DFT results

- InGa6P7 (R3m): MACE-MPA-0 (machine-learned potential) volume per atom 22 A^3/atom
- 1T-SnSe$_{2}$ (No. 164), under 2 GPa: r2SCAN+rVV10+SOC volume per atom 25 A^3/atom [expt.: SnSe2 (P-3m1) at ambient pressure: volume 25.64 Å³/atom (diffraction)]
- Si$_{7}$C (No. 25), ε_[100] = -2.4%, uniaxial: r2SCAN volume per atom 17 A^3/atom
- Hf$_{2}$PdSi$_{2}$ (No. 71), under 4.5 GPa: HSEsol volume per atom 16 A^3/atom